First-principles data

Q: What does HLE17 give for RbRhS2 (R-3m)?
A: The calculated E_gap is 1.45 eV.

Q: What does DFT-PBEsol give for TiPd austenite (at a pressure of 2.5 GPa)?
A: The volume per atom is 15.1 Å3/atom.
In the lab, TiPd (Pm-3m) at ambient pressure shows a volume of 16.08 Å³/atom (diffraction).

Task: estimate the DFT-PBEsol result for monoclinic RbAg2TlSe2 (C2/m).
Answer: energy difference ΔE with respect to the P-3m1 arrangement having 25% dissimilar-atom pairs 13.48 meV/atom

Q: What does DFT (LDA) give for Mo2STe3 (P3m1) (P3m1 order with 22% unlike pairs)?
A: The volume per atom is 22.1 Å3/atom.

Q: What does PBEsol+DMFT give for trigonal RhAgCuAl5 (P3m1)?
A: The largest long-lived d-shell local moment in the paramagnetic state is 0.033 μB, the largest unscreened (instantaneous) d-shell local moment is 1.066 μB and the quasiparticle mass enhancement 1/Z is 1.008.

Q: What does vdW-DF give for orthorhombic Nb3B4 (Immm)?
A: The volume per atom is 10.8 Å3/atom.
In experiments on it, the volume is 10.97 Å³/atom (diffraction).

Task: estimate the DFT-PBEsol result for cubic KPtF3 (Pm-3m).
Answer: ν_VRH 0.431

Task: estimate the DFT-r2SCAN result for monoclinic TiSi2O6 (C2) (+2.4% strain applied along the [010] axis).
Answer: harmonic average of the effective mass of holes over crystal directions 2.765 m_0